Within PBE, tin carbide in P6<sub>3</sub>mc is found to have a mean atomic volume of 16.4 Å3/atom.

Within PBEsol, MnFe<sub>2</sub>Ni<sub>3</sub> in P2/m (biaxial ε<sub>∥</sub> = -2.25%, (001) plane) is found to have a mean atomic volume of 10.4 Å3/atom.

PbO in Fm-3m was studied in SevenNet-0 (machine-learned potential), where its mean atomic volume equals 18.4 Å3/atom. Measurements on PbO (P4/nmm) find a volume of 19.65 Å³/atom (30 K, diffraction).

Co<sub>7</sub>Ge<sub>4</sub> in P-6m2 was studied in LDA, where its mean atomic volume equals 11.5 Å3/atom.

titanium trialuminide in C2/m was studied in PBEsol, where its mean atomic volume equals 16.2 Å3/atom.

Within PBE, iron phosphate-II is found to have a mean atomic volume of 11.3 Å3/atom. In the lab, FePO4 (P3121) shows a volume of 13.94 Å³/atom (diffraction).

Zr2NbO6 in Immm was studied in PBEsol, where its mean atomic volume equals 10.6 Å3/atom.

Within PBE, TiNbAl4 in F222 is found to have a mean atomic volume of 16.8 Å3/atom.